| compound | space group | case | functional | remark | volume [Å³ per atom] | experimental value |
|---|---|---|---|---|---|---|
| scheelite-type SrMoO$_4$ | I4$_1$/a, No. 88 | - | vdW-DF2 | - | 15.7 | volume = 14.55 Å³/atom (diffraction) |
| Ba$_5$SrLa$_2$In$_8$ | I4/mmm, No. 139 | +1% biaxial strain parallel to (100) | HSE03 | - | 36.8 | - |
| MoSe2 | Pa-3 | - | LDA | doubtful | 19.2 | - |
| SrZnTi$_2$N$_4$ | P4mm, No. 99 | - | GGA-PBEsol | - | 13.2 | - |
| BaAl$_4$O$_7$ | C2/c, No. 15 | uniaxially strained by +3.6% along [001] | r²SCAN | - | 14.1 | - |
| ZrIr$_6$Al | P4/mmm, No. 123 | uniaxially strained by -1% along [001] | PET-MAD-S 1.6 (machine-learned potential) | - | 14.8 | - |
| Ti$_4$Ga$_2$S | C2/m, No. 12 | - | GGA-PBEsol | - | 15.7 | - |
| Sr$_4$ZnCdSi$_4$O$_2$S$_{12}$ | P$\bar{4}$, No. 81 | uniaxially strained by +3% along [100] | MACE-MPA-0 (machine-learned potential) | - | 23.7 | - |
| TiO$_2$ | Fd$\bar{3}$m, No. 227 | - | BEEF-vdW | - | 24.9 | TiO2 (P42/mnm): volume = 10.39 Å³/atom (300 K, diffraction) |
| Cd$_3$SeTe$_2$ | P$\bar{3}$m1, No. 164 | - | vdW-DF3-opt2 | - | 26.0 | - |
| AuAgSi4P4 | P2/c | - | GGA-PBEsol | - | 20.0 | - |
| MgVN2 | P63/mmc | - | r²SCAN | - | 9.1 | - |